Calculated properties

Compound & Symmetry & System & Method & Result & measured \\
\hline
VSnSe$_4$ & P3m1 & -1% isotropic strain within the (0001) plane & PBE+D3(BJ) & length of lattice vector a 3.608 Å; unit-cell edge length c 11.91 Å; D$_{calc}$ 6.005 g/cm^3; average nearest-neighbor distance 2.603 Å; d$_{min}$(Se–first shell) 2.533 Å; first-shell Se bond distance (max.) 2.674 Å & - \\
ZnNi$_2$O$_4$ spinel & - & +1.2% isotropic strain within the (111) plane & PBE & length of lattice vector a 8.319 Å; D$_{calc}$ 5.696 g/cm^3; average nearest-neighbor distance 1.969 Å; d$_{min}$(O–first shell) 1.961 Å; first-shell O bond distance (max.) 2.004 Å; strain perpendicular to the (111) plane -1.060 % & - \\
Ni7Si4 & P-6m2 & +1.5% biaxial strain in the (0001) plane & PBEsol & length of lattice vector a 3.879 Å; unit-cell edge length c 9.615 Å; D$_{calc}$ 6.935 g/cm^3; average nearest-neighbor distance 2.300 Å; d$_{min}$(Ni–first shell) 2.239 Å; first-shell Ni bond distance (max.) 2.569 Å & - \\
tetradymite-type Sb$_2$SeTe$_2$ & - & +1.6% isotropic strain within the (0001) plane & PBE+D3(BJ) & length of lattice vector a 4.254 Å; unit-cell edge length c 28.81 Å; D$_{calc}$ 6.374 g/cm^3; average nearest-neighbor distance 3.001 Å; d$_{min}$(Se–first shell) 3.007 Å; first-shell Se bond distance (max.) 3.007 Å & unstrained Sb2SeTe2 (rhombohedral tetradymite, R-3m): a = 4.178, c = 29.896 Å (300 K, hexagonal setting, powder XRD) \\
Ga$_3$P$_2$As & Imm2 & uniaxially strained by -1.2% along [001] & PBE & length of lattice vector a 3.963 Å; lattice constant b 11.89 Å; unit-cell edge length c 5.515 Å; D$_{calc}$ 4.424 g/cm^3; average nearest-neighbor distance 2.394 Å; d$_{min}$(P–first shell) 2.381 Å & - \\
Sc4InGaN6 & C2/m & -3% biaxial strain in the (001) plane & PBE & length of lattice vector a 15.94 Å; lattice constant b 3.113 Å; unit-cell edge length c 5.666 Å; D$_{calc}$ 5.569 g/cm^3; average nearest-neighbor distance 2.163 Å; d$_{min}$(N–first shell) 2.124 Å & - \\
tetragonal MoGe$_2$ & - & - & r2SCAN & length of lattice vector a 3.319 Å; unit-cell edge length c 8.195 Å; D$_{calc}$ 8.873 g/cm^3; average nearest-neighbor distance 2.665 Å; d$_{min}$(Mo–first shell) 2.695 Å; first-shell Mo bond distance (max.) 2.772 Å & a = 3.313, c = 8.195 Å (β, X-ray diffraction), density 8.91 g/cm³ (β, MoSi2 type, X-ray) \\
L12 Pt$_3$In & - & +1.6% isotropic strain within the (111) plane & PBEsol & length of lattice vector a 4.016 Å; D$_{calc}$ 17.96 g/cm^3; average nearest-neighbor distance 2.811 Å; d$_{min}$(In–first shell) 2.811 Å; first-shell In bond distance (max.) 2.868 Å; strain perpendicular to the (111) plane -1.477 % & unstrained Pt3In (L1_2, Pm-3m): a = 3.992 Å; unstrained Pt3In (yixunite, Pm-3m): density 18.33 g/cm³ (given as specific gravity) \\
LaMnZn2 & P4/mmm & -0.75% biaxial strain in the (001) plane & PBEsol & length of lattice vector a 3.184 Å; unit-cell edge length c 7.196 Å; D$_{calc}$ 7.390 g/cm^3; average nearest-neighbor distance 2.754 Å; d$_{min}$(Zn–first shell) 2.611 Å; first-shell Zn bond distance (max.) 2.646 Å & - \\
Ge5Si7 & Cm & - & PBEsol & length of lattice vector a 20.19 Å; lattice constant b 3.892 Å; unit-cell edge length c 6.424 Å; D$_{calc}$ 3.683 g/cm^3; average nearest-neighbor distance 2.372 Å; β angle of the conventional unit cell 90.01 degrees & - \\
NbV2In & Ama2 & - & PBE & length of lattice vector a 5.072 Å; lattice constant b 6.863 Å; unit-cell edge length c 7.685 Å; D$_{calc}$ 7.686 g/cm^3; average nearest-neighbor distance 2.625 Å; d$_{min}$(Nb–first shell) 2.587 Å & - \\
chalcopyrite CdGeAs$_2$ & I$\bar{4}$2d & +0.75% isotropic strain within the (001) plane & r2SCAN & length of lattice vector a 6.029 Å; unit-cell edge length c 11.20 Å; D$_{calc}$ 5.461 g/cm^3; average nearest-neighbor distance 2.502 Å; d$_{min}$(As–first shell) 2.450 Å; first-shell As bond distance (max.) 2.659 Å & unstrained CdGeAs2 (I-42d): density 5.6 g/cm³ (crystalline state); unstrained CdGeAs2 (chalcopyrite, I-42d): a = 5.943, c = 11.217 Å (298 K) \\
MgCo$_2$O$_4$ & Pmmn & -2.4% isotropic strain within the (100) plane & r2SCAN & length of lattice vector a 5.621 Å; lattice constant b 9.691 Å; unit-cell edge length c 4.697 Å; D$_{calc}$ 5.352 g/cm^3; average nearest-neighbor distance 1.896 Å; d$_{min}$(Mg–first shell) 1.999 Å & - \\
TaWN2 & Cm & +0.8% biaxial strain in the (001) plane & r2SCAN & length of lattice vector a 17.02 Å; lattice constant b 3.135 Å; unit-cell edge length c 5.568 Å; D$_{calc}$ 13.17 g/cm^3; average nearest-neighbor distance 2.019 Å; d$_{min}$(Ta–first shell) 2.003 Å & - \\
KCuH$_2$O$_2$ & C2 & P = 10 GPa & PBEsol & length of lattice vector a 6.721 Å; lattice constant b 5.238 Å; unit-cell edge length c 3.461 Å; D$_{calc}$ 3.784 g/cm^3; average nearest-neighbor distance 1.392 Å; ΔV/V$_0$ -27.38 % & - \\
ordered Hf$_{0.25}$Zr$_{0.75}$O$_2$ & C222 & +1.5% isotropic strain within the (001) plane & PBE & length of lattice vector a 5.782 Å; lattice constant b 10.89 Å; unit-cell edge length c 5.590 Å; D$_{calc}$ 5.473 g/cm^3; average nearest-neighbor distance 2.082 Å; d$_{min}$(Hf–first shell) 2.078 Å & - \\
SiC & Pmma & at 8 GPa & r2SCAN & length of lattice vector a 2.597 Å; lattice constant b 3.067 Å; unit-cell edge length c 5.065 Å; D$_{calc}$ 3.302 g/cm^3; average nearest-neighbor distance 1.735 Å; d$_{min}$(C–first shell) 1.555 Å & SiC (4H, P63mc) at ambient pressure: density 3.2 g/cm³ \\
ordered Mg$_{0.5}$Zn$_{0.5}$O & Pmc2$_1$ & - & PBEsol & length of lattice vector a 3.270 Å; lattice constant b 5.609 Å; unit-cell edge length c 5.157 Å; D$_{calc}$ 4.273 g/cm^3; average nearest-neighbor distance 1.966 Å & - \\
TiNbGe$_4$ & F222 & -3% isotropic strain within the (001) plane & PBE & length of lattice vector a 4.901 Å; lattice constant b 8.439 Å; unit-cell edge length c 9.009 Å; D$_{calc}$ 7.688 g/cm^3; average nearest-neighbor distance 2.651 Å; d$_{min}$(Nb–first shell) 2.672 Å & - \\
Y$_2$GeSiO$_7$ & Cm & -1% isotropic strain within the (010) plane & PBE & length of lattice vector a 6.914 Å; lattice constant b 9.252 Å; unit-cell edge length c 4.844 Å; D$_{calc}$ 4.283 g/cm^3; average nearest-neighbor distance 1.792 Å; d$_{min}$(Ge–first shell) 1.751 Å & - \\
TiGeO$_4$ & Pmmm & uniaxially strained by -1% along [100] & PBE & length of lattice vector a 2.899 Å; lattice constant b 6.505 Å; unit-cell edge length c 6.507 Å; D$_{calc}$ 4.993 g/cm^3; average nearest-neighbor distance 1.922 Å; d$_{min}$(Ge–first shell) 1.903 Å & - \\
HfSnS$_2$Se$_2$ & P3m1 & uniaxially strained by -0.75% along [11$\bar{2}$0] & r2SCAN+D3(BJ) & length of lattice vector a 3.713 Å; unit-cell edge length c 12.27 Å; D$_{calc}$ 5.910 g/cm^3; average nearest-neighbor distance 2.599 Å; d$_{min}$(Hf–first shell) 2.544 Å; first-shell Hf bond distance (max.) 2.674 Å & - \\
Mo$_2$CuNiAl$_8$ & P4/mmm & - & PBEsol & length of lattice vector a 6.104 Å; unit-cell edge length c 5.519 Å; D$_{calc}$ 4.280 g/cm^3; average nearest-neighbor distance 2.540 Å; d$_{min}$(Al–first shell) 2.529 Å; first-shell Al bond distance (max.) 3.089 Å & - \\
Sc$_2$Ge$_2$Te$_5$ & P$\bar{3}$m1 & uniaxially strained by +1% along [11$\bar{2}$0] & rev-vdW-DF2 & length of lattice vector a 4.173 Å; unit-cell edge length c 17.01 Å; D$_{calc}$ 5.618 g/cm^3; average nearest-neighbor distance 2.916 Å; d$_{min}$(Te–first shell) 2.843 Å; first-shell Te bond distance (max.) 3.074 Å & - \\
HfTi$_2$NiSi$_4$ & Pm & - & r2SCAN & length of lattice vector a 4.915 Å; lattice constant b 3.694 Å; unit-cell edge length c 6.789 Å; D$_{calc}$ 6.086 g/cm^3; average nearest-neighbor distance 2.412 Å; β angle of the conventional unit cell 99.71 degrees & - \\
ordered BaTi$_{0.5}$Zr$_{0.5}$O$_3$ & P4/mmm & P = 1.5 GPa & PBEsol & length of lattice vector a 4.085 Å; unit-cell edge length c 8.108 Å; D$_{calc}$ 6.256 g/cm^3; average nearest-neighbor distance 2.167 Å; d$_{min}$(Zr–first shell) 2.043 Å; first-shell Zr bond distance (max.) 2.115 Å & - \\
TiRuIrAl & P4mm & - & PBEsol & length of lattice vector a 3.040 Å; unit-cell edge length c 5.987 Å; D$_{calc}$ 11.05 g/cm^3; average nearest-neighbor distance 2.601 Å; d$_{min}$(Ir–first shell) 2.626 Å; first-shell Ir bond distance (max.) 3.040 Å & - \\
NaCoSi$_2$O$_6$ & C2/c & - & PBE+U & length of lattice vector a 9.822 Å; lattice constant b 8.910 Å; unit-cell edge length c 5.334 Å; β angle of the conventional unit cell 108.3 degrees & - \\
Y$_3$In$_4$AlN$_8$ & C222 & - & PBEsol & length of lattice vector a 6.639 Å; lattice constant b 9.226 Å; unit-cell edge length c 6.663 Å; D$_{calc}$ 7.040 g/cm^3; average nearest-neighbor distance 2.246 Å; d$_{min}$(Al–first shell) 2.102 Å & - \\
AgCu$_2$Sn & Amm2 & +0.75% isotropic strain within the (100) plane & PBEsol & length of lattice vector a 4.331 Å; lattice constant b 5.702 Å; unit-cell edge length c 10.03 Å; D$_{calc}$ 9.489 g/cm^3; average nearest-neighbor distance 2.678 Å; d$_{min}$(Cu–first shell) 2.611 Å & - \\
NbO2 & I41/a & - & PBEsol & length of lattice vector a 9.611 Å; unit-cell edge length c 5.989 Å; D$_{calc}$ 5.998 g/cm^3; average nearest-neighbor distance 1.951 Å & NbO2 (tetragonal, I41/a): density 5.9 g/cm³ (theoretical density) \\
ordered Ge$_{0.25}$Si$_{0.75}$O$_2$ & C2/m & - & PBEsol & length of lattice vector a 8.516 Å; lattice constant b 5.493 Å; unit-cell edge length c 4.270 Å; D$_{calc}$ 4.737 g/cm^3; average nearest-neighbor distance 1.786 Å; β angle of the conventional unit cell 90.40 degrees & - \\